{"formula": "ferroelectric LiNbO3", "case": "ε = +2.4% along [0001], all other strain components zero", "xc": "DFT-PBE", "harmonic mean of the directional hole effective masses [m0]": 2.117, "E(ε) − E(0) [meV per atom]": 3.636, "axial stress under uniaxial loading (tensile positive) [GPa]": 4.888}
{"formula": "SrCdZnAs2", "sg": "P3m1, no. 156", "case": "+3% isotropic strain within the (0001) plane", "xc": "PBEsol+U", "average volume per atom [Å³/atom]": 24.4}
{"formula": "Pd2Si", "sg": "Pnnm", "case": "at 15 GPa", "measured": "Pd2Si (P-62m) at ambient pressure: volume = 13.94 Å³/atom (diffraction)", "xc": "DFT (r2SCAN)", "average volume per atom [Å³/atom]": 13.1}
{"formula": "Pb2ZrSnO6", "sg": "P4/mmm, no. 123", "xc": "SCAN", "remark": "doubtful: it includes the strain energy of another functional's geometry", "formation energy per atom [eV/atom]": -2.16}
{"formula": "Sc2CN", "sg": "R-3m, no. 166", "xc": "RPBE", "average volume per atom [Å³/atom]": 12.5}
{"formula": "ScTlS2", "sg": "P6_3/mmc, no. 194", "case": "strained +1.8% in shear between [0001] and [1-100]", "xc": "DFT (LDA)", "remark": "doubtful", "effective mass of electrons [m0]": 0.87}
{"formula": "Cs3SbAsCl9", "sg": "P3m1, no. 156", "xc": "PBE+D3(BJ)", "formation energy per atom [eV/atom]": -1.69}
{"formula": "Al5BN6", "sg": "R3, no. 146", "case": "+0.5% isotropic strain within the (0001) plane", "xc": "PET-OMAD-S (machine-learned potential)", "E(ε) − E(0) [meV per atom]": 0.750, "mean biaxial stress (tension positive) [GPa]": 2.413}
{"formula": "Ni", "sg": "I4/mmm", "case": "at 4 GPa", "measured": "Ni (fcc, Fm-3m) at ambient pressure: density = 8.8 g/cm³ (293 K)", "xc": "DFT (LDA)", "length of lattice vector a [Å]": 2.848, "unit-cell parameter c [Å]": 2.459, "density [g/cm3]": 9.771, "⟨d_NN⟩ [Å]": 2.360, "shortest Ni–neighbor distance in the first coordination shell [Å]": 2.360, "largest Ni–ligand distance in the first coordination shell [Å]": 2.459}
{"formula": "B2 NiMn", "case": "+2% isotropic strain within the (001) plane", "measured": "unstrained NiMn (Pm-3m): volume = 13.23 Å³/atom (diffraction)", "xc": "PET-OMat-S (machine-learned potential)", "average volume per atom [Å³/atom]": 12.5}
{"formula": "ZrMoSi4", "sg": "P2, no. 3", "case": "-1.6% [001] uniaxial strain", "xc": "DFT-PBE", "calculated band-gap energy [eV]": 0.00}
{"formula": "Cu2CN2", "sg": "I4/mmm, no. 139", "case": "-0.75% isotropic strain within the (100) plane", "xc": "MACE-MPA-0 (machine-learned potential)", "E(ε) − E(0) [meV per atom]": -16.74, "mean biaxial stress (tension positive) [GPa]": 0.397}
{"formula": "NiCu", "sg": "Pm-3m", "case": "at 12 GPa", "xc": "PW91", "average volume per atom [Å³/atom]": 10.7}
{"formula": "Pd2GeSi", "sg": "P21", "xc": "SevenNet-l3i5 (machine-learned potential)", "remark": "doubtful: it relaxed to a cell whose proportions differ from the given one's by over 8%", "formation energy per atom [eV/atom]": -0.41}
{"formula": "RuCoNiSi6", "sg": "Imm2, no. 44", "xc": "DFT-PBEsol", "formation energy per atom [eV/atom]": -0.44}
{"formula": "Rb5AgTe3", "sg": "P-62m, no. 189", "xc": "DFT-PBEsol", "formation energy per atom [eV/atom]": -0.75}
{"formula": "alpha-MoB", "case": "biaxially strained by -2.4% in the (001) plane, cell otherwise fixed", "xc": "DFT (LDA)", "⟨d_NN⟩ [Å]": 2.032, "shortest B–neighbor distance in the first coordination shell [Å]": 1.815, "largest B–ligand distance in the first coordination shell [Å]": 1.815}
{"formula": "NiClI", "case": "2D sheet", "xc": "DFT-PBEsol", "length of lattice vector a [Å]": 3.662, "⟨d_NN⟩ [Å]": 2.497, "separation of the outermost nuclei along the surface normal [Å]": 2.765}
{"formula": "CoCuIn", "sg": "P3m1, no. 156", "case": "-0.5% isotropic strain within the (0001) plane", "xc": "MACE-MPA-0 (machine-learned potential)", "E(ε) − E(0) [meV per atom]": 0.603, "mean biaxial stress (tension positive) [GPa]": -1.353}
{"formula": "GeSnSSe", "sg": "R3m", "case": "at 4 GPa", "xc": "HSEsol", "remark": "doubtful: the step to a band edge, which was taken from another method's bands, may not hold here", "calculated band-gap energy [eV]": 0.26}
{"formula": "NaCr2S4", "sg": "P2/m, no. 10", "xc": "DFT-PBEsol", "average volume per atom [Å³/atom]": 19.2}
{"formula": "Cr2Mn2C", "sg": "P4/mmm, no. 123", "xc": "DFT (r2SCAN)", "D(E) averaged from about 0.2 eV below to about 0.2 eV above E_F [states/eV per atom]": 1.081}
{"formula": "CuFeSeTe", "sg": "Pmm2, no. 25", "case": "-1.6% isotropic strain within the (001) plane", "xc": "rev-vdW-DF2", "length of lattice vector a [Å]": 3.821, "b-axis lattice constant [Å]": 3.822, "unit-cell parameter c [Å]": 5.792, "density [g/cm3]": 6.399, "⟨d_NN⟩ [Å]": 2.456, "shortest Se–neighbor distance in the first coordination shell [Å]": 2.412}
{"formula": "2H-ScCuO2", "sg": "P6_3/mmc, no. 194", "case": "biaxially strained by +1.6% in the (0001) plane, cell otherwise fixed", "measured": "unstrained ScCuO2 (phase not stated): optical gap = 3.3 eV", "xc": "DFT-PBE", "calculated band-gap energy [eV]": 2.39}